DFT results

With SevenNet-l3i5 (machine-learned potential), we obtain for rhombohedral ScGa2AlO6 in R3, No. 146 a volume of 10.1 Å³ per atom.
With rigid-ion Morse (force field), we obtain for monoclinic ScAlO3 in C2/c, No. 15 (pressure: 12 GPa) a volume of 9.3 Å³ per atom. Experimentally, ScAlO3 (Pnma) at ambient pressure has a volume of 9.30 Å³/atom (283 K, diffraction).
With GGA-PBEsol, we obtain for tetragonal ordered Mg0.5Cd0.5Te in P4/mmm, No. 123 (uniaxial strain ∥ [001]: -0.5%) a volume of 26.8 Å³ per atom.
Calculations on monoclinic Cu3Al5 in Pm, No. 6 (uniaxial strain ∥ [100]: +1%) with GGA-PBE yield a volume of 14.5 Å³ per atom.
Calculations on rhombohedral Al4C2Ge in R3m, No. 160 (pressure: 16 GPa) with DFT-LDA yield a volume of 12.3 Å³ per atom.
Calculations on trigonal PbSi3C2Ge2 in P3m1, No. 156 with PET-OMAD-S (machine-learned potential) yield a volume of 16.1 Å³ per atom.
With PW91, we obtain for Nb a volume of 18.1 Å³ per atom. Experimentally, it has a volume of 18.07 Å³/atom (diffraction).
With LAK, we obtain for Rh3Si2 in P-3m1 (+2% biaxial strain in the (0001) plane) a volume of 14.6 Å³ per atom.